Task: estimate the PET-MAD-S 1.6 (machine-learned potential) result for CuAu-type InGaAs2 (+3% [110] uniaxial strain) (remark: without LO-TO splitting).
Answer: maximum zone-center phonon frequency (no LO-TO splitting) 236 cm-1

Task: estimate the LAK result for orthorhombic perovskite magnesium metagermanate (+1% biaxial strain parallel to (001), zero out-of-plane strain).
Answer: electron band mass 0.39 mₑ

Task: estimate the GFN1-xTB (tight binding) result for 6H-SiC (P63mc) (+2% biaxial strain in the (0001) plane, other dimensions held).
Answer: harmonic mean of the directional hole effective masses 0.878 mₑ, energy difference ΔE with respect to the unstrained lattice 14.12 meV per atom and mean biaxial stress (tension positive) 9.596 GPa
As measured, unstrained SiC (6H, P63mc) has a hole mass of 1 m_e.

Task: estimate the PBEsol result for Pb2SnCd2Te5 (R3m).
Answer: formation energy from the elements -0.31 eV per atom

Task: estimate the PBEsol result for WTi3O8 (C2/m) (under biaxial strain of +2% in the (001) plane) (remark: doubtful: the run may have ended in a false, metastable or unconverged electronic or spin state).
Answer: electron spin polarization in an energy window around EF 11.18 % and largest on-site spin moment 0.134 μ_B

Q: What does PBEsol give for InSbS3 (Cm) (0.5 GPa)?
A: The mean atomic volume is 29.2 Å³ per atom.

Q: What does Stillinger-Weber (force field) give for 6H-zinc sulphide?
A: The mean atomic volume is 19.7 Å³ per atom.
When ZnS (10-layer polytype, P63mc) is measured, the volume is 19.76 Å³/atom (diffraction).

Q: What does PET-OMat-S+D3(BJ) (machine-learned potential) give for ScInAlN3 (Imm2) (-1.5% uniaxial strain along [100], other dimensions held)?
A: The energy difference ΔE with respect to the unstrained lattice is 3.534 meV per atom and the applied uniaxial stress (σ > 0 for tension) is -7.034 GPa.

Q: What does r2SCAN give for V2Se5 (I4/mmm)?
A: The near-Fermi-level density of states (DOS, window half-width ≈ 0.2 eV) is 0.684 states/eV per atom.

Q: What does PBE give for RuIrNiAl3 (P4mm)?
A: The ρ × λ parallel to the c axis is 26.06 10⁻¹⁶ Ω m².

Q: What does PBE+D3 give for pyrochlore bismuth stannate (Fd-3m) (+2% [001] uniaxial strain)?
A: The harmonic mean of the directional hole effective masses is 3.334 mₑ.

Q: What does LDA give for cubic RbPbBr3 (Pm-3m)?
A: The polycrystalline shear modulus in the Voigt-Reuss-Hill approximation is 9.18 GPa, the Young's modulus (Voigt–Reuss–Hill average) is 24.49 GPa, the elastic constant C11 is 60.50 GPa, the elastic constant C12 is 6.50 GPa and the elastic constant C44 is 3.55 GPa.

Q: What does PBE give for Fe2OF3 (Cmcm) (under biaxial strain of +0.5% in the (001) plane) (remark: not the ground state; doubtful)?
A: The near-Fermi-level density of states (DOS, window half-width ≈ 0.4 eV) is 0.681 states/eV per atom and the electron spin polarization in an energy window around EF is -82.85 %.

Q: What does GFN1-xTB (tight binding) give for ReRu9 (P-6m2)?
A: The mean atomic volume is 14.3 Å³ per atom.

Task: estimate the PBE result for SnSiO4 (C2).
Answer: electron band mass 0.66 mₑ

Task: estimate the MACE-MPA-0 (machine-learned potential) result for Sn2HfZrO6 (P4/mmm) (remark: without LO-TO splitting).
Answer: maximum zone-center phonon frequency (no LO-TO splitting) 745 cm-1